crystal & space group & theory & remark & result & lab value \\
\hline
L12 Rh$_{3}$Zr & Pm$\bar{3}$m & BEEF-vdW & - & incompressibility 200 GPa & - \\
CdI2-type GeI2 & P-3m1 & revPBE & it relaxed far from the starting structure & cell volume per atom 52.9 A^3/atom & GeI2 (P-6m2): volume 32.94 Å³/atom (diffraction) \\
rock-salt AgCl & Fm-3m & HSE06 & - & calculated smallest direct gap 4.43 eV & smallest direct gap 5.1 eV (roughly, at an unstated temperature, from the absorption edge) \\
β-SeCl$_{4}$ & - & revPBE+D3 & - & E$_{form}$ -0.49 eV atom⁻¹ & formation enthalpy -192.9 kJ/mol (298 K) \\
CaC2-type BaC$_{2}$ & - & r2SCAN & - & lattice parameter a 4.378 Å; cell parameter along the c axis 7.243 Å & a = 4.4, c = 7.06 Å (C11 type) \\
ThOTe & P4/nmm & AM05 & - & cell volume per atom 21.1 A^3/atom & volume 21.47 Å³/atom (diffraction) \\
K$_{2}$B$_{4}$O$_{7}$ & P$\bar{1}$ & PET-MAD (a learned potential that was trained on r²SCAN), at its own relaxed structure and not DFT's & - & cell volume per atom 11.9 A^3/atom & volume 11.92 Å³/atom (diffraction) \\
CdDyCsSe$_{3}$ & Cmcm & r2SCAN & - & cell volume per atom 32.0 A^3/atom & volume 31.00 Å³/atom (153 K, diffraction) \\